Calculated properties

Within PET-MAD-S 1.6+D3(BJ) (machine-learned potential), GaSe [P-6m2] is found to have a formation energy from the elements of -0.7 eV atom⁻¹. When it is measured, the formation enthalpy is -159 kJ/mol, or -0.824 eV/atom (298 K). Within DFT-r2SCAN, ordered Ge0.25Si0.75 [Pmn21, #31] (under biaxial strain of +1.5% in the (001) plane) is found to have a softest optical mode frequency at q = 0 (negative if unstable) of 107.7 1/cm. MnSe [R-3m] was studied in DFT-r2SCAN, where its average volume per atom equals 20 Å³/atom. As measured, MnSe (P63mc) has a volume of 24.70 Å³/atom (diffraction). the Zr-Cu-Pb compound ZrCuPb2 [P4/nmm, #129] (under biaxial strain of +2.4% in the (001) plane) was studied in DFT-PBEsol, where its theoretical band gap Eg equals 0.0 eV. tantalum tungsten molybdenum phosphide (TaWMoP3) [Amm2, #38] (ε_[100] = -1.2%, uniaxial) was studied in DFT-PBEsol, where its density of states N(E) averaged over approximately EF ± 0.2 eV equals 0.409 states/eV per atom, its E_strain equals 2.272 meV per atom and its uniaxial stress σ (positive in tension) equals -4.300 GPa. Within DFT-PBEsol, ordered Sc0.5In0.5N [R-3m, #166] is found to have a formation energy from the elements of -0.9 eV atom⁻¹. Within rigid-ion Morse (force field), ordered Mg0.6Zn0.4O [R-3m, #166] (at a pressure of 2 GPa) is found to have an average volume per atom of 9 Å³/atom. Within vdW-DF-C09, the Ir-Co-Ni compound IrCo2Ni [Pmm2, #25] is found to have a net magnetization of 1.0 μB/atom. Within DFT-PBE, Hf3SiO8 [Fmm2, #42] (lattice fixed to that of Hf3TiO8) is found to have a reciprocal of the direction-averaged inverse hole effective mass of 2.102 m0. Within DFT-PBEsol, Gd2SeP [R-3m, #166] (under biaxial strain of +0.5% in the (0001) plane) is found to have a lattice parameter a of 4.039 Å, a lattice parameter c of 19.86 Å, a crystallographic density Dx of 7.536 g cm⁻³, a ⟨dNN⟩ of 2.829 Å, a shortest bond length from Se to its first coordination sphere of 2.924 Å and a longest Se–neighbour distance in the first coordination sphere of 2.924 Å. PbSnPBi [R3m] (at 4 GPa) was studied in DFT-PBE, where its relative volume variation equals -12.97 %. Ni3In2PBr [R3m, #160] was studied in DFT-PBEsol, where its second-order elastic constant C33 equals 158.4 GPa, its second-order elastic constant C44 equals 40.08 GPa, its Poisson's ratio (Voigt–Reuss–Hill average) equals 0.305, its polycrystalline longitudinal sound velocity equals 4.300 km s⁻¹, its polycrystalline transverse sound velocity equals 2.277 km s⁻¹ and its ΘD (elastic) equals 297.3 K. Within EAM (force field), the Ti-Mo-Co compound TiMoCo4 [P-6m2, #187] (sheared by +3.6% between the [0001] and [1-100] axes) is found to have an E_strain of 2.409 meV per atom and a shear stress τ of 1.632 GPa. lanthanum aluminum oxide (LaAlO3) [P3m1, #156] was studied in DFT-PBE (remark: doubtful: it includes the strain energy of another functional's geometry), where its formation energy from the elements equals -2.7 eV atom⁻¹. In experiments on LaAlO3 (perovskite, R-3c), the formation enthalpy is -1801.6 kJ/mol (298 K). ScBN2 [Pmma, #51] was studied in vdW-DF, where its reciprocal of the direction-averaged inverse hole effective mass equals 0.736 m0. ordered Sn0.125Ge0.625Si0.25 [P3m1, #156] (P3m1-type order, 10% pairs of dissimilar atoms) was studied in AM05, where its average volume per atom equals 24 Å³/atom. Within DFT-r2SCAN, ordered PbZr0.5Ti0.5O3 [P4/mmm, #123] is found to have an average volume per atom of 13 Å³/atom. Within rev-vdW-DF2, a 2D sheet of ordered Sn0.5Ge0.5O is found to have a ⟨dNN⟩ of 2.014 Å, a vertical height h between the lowest and highest atoms of 8.223 Å, a lattice parameter a of 3.196 Å, a b-axis length of 4.058 Å and an average O-site bond length (3 nearest neighbors) of 2.066 Å. Within DFT-PBEsol, ordered Cd0.5Zn0.5Te [P3m1, #156] (under biaxial strain of +0.8% in the (0001) plane) is found to have an average volume per atom of 31 Å³/atom. Ba2PbSn3O9 [P4/mmm] (at 5 GPa) was studied in DFT-r2SCAN, where its relative volume variation equals -2.830 %. IrPt3Ge2Si2 [Pm, #6] was studied in MACE-MPA-0 (machine-learned potential), where its bulk modulus K equals 183 GPa. Chevrel-phase NaMo6Se8 was studied in GFN1-xTB (tight binding), where its average volume per atom equals 20 Å³/atom. When NaMo6Se8 (R-3) is measured, the volume is 20.66 Å³/atom (300 K, diffraction). titanium oxide (TiO2) [Pnma, #62] was studied in DFT-PBEsol (remark: without LO-TO splitting), where its maximum zone-center phonon frequency (no LO-TO splitting) equals 1007 1/cm. Experimentally, TiO2 (rutile, P42/mnm) has a highest zone-centre phonon of 826 cm⁻¹ (Raman-active B2g mode). ordered SrZr0.5Ti0.5O3 [P4/mmm, #123] was studied in HSEsol, where its theoretical band gap Eg equals 3.8 eV. indium gallium aluminum nitride (InGaAlN3) [Cmc21, #36] (under biaxial strain of +0.5% in the (010) plane) was studied in CHGNet 0.3.0 (machine-learned potential), where its E_strain equals 0.402 meV per atom and its mean in-plane stress (negative in compression) equals 0.971 GPa. Within PET-OMat-S (machine-learned potential), hafnium niobium nitride (Hf4NbN5) [Immm, #71] is found to have a bulk modulus K of 261 GPa. Li2SbNbO6 [Amm2] was studied in AM05, where its reciprocal of the direction-averaged inverse hole effective mass equals 2.593 m0. Within DFT-PBE, barium silver titanium selenide (BaAg2TiSe4) [I222, #23] (under biaxial strain of +2% in the (001) plane) (remark: doubtful: the gap is so narrow that the bands may be crossed or inverted) is found to have a theoretical direct band gap of 0.105 eV. strontium zirconium niobium oxide (Sr2ZrNbO6) [P4/mmm, #123] (at a pressure of 2 GPa) was studied in DFT-PBE, where its density of states N(E) averaged over approximately EF ± 0.2 eV equals 0.226 states/eV per atom. tantalum aluminum carbide (Ta5Al2C3) [R-3m, #166] (under biaxial strain of -1% in the (0001) plane) was studied in BLYP, where its density of states N(E) averaged over approximately EF ± 0.2 eV equals 0.179 states/eV per atom. Within DFT-PBE, scandium aluminum arsenide (ScAlAs2) [P4/mmm, #123] is found to have an average volume per atom of 20 Å³/atom. Within optB88-vdW, tantalum silicide (TaSi) [Fm-3m, #225] is found to have an average volume per atom of 17 Å³/atom.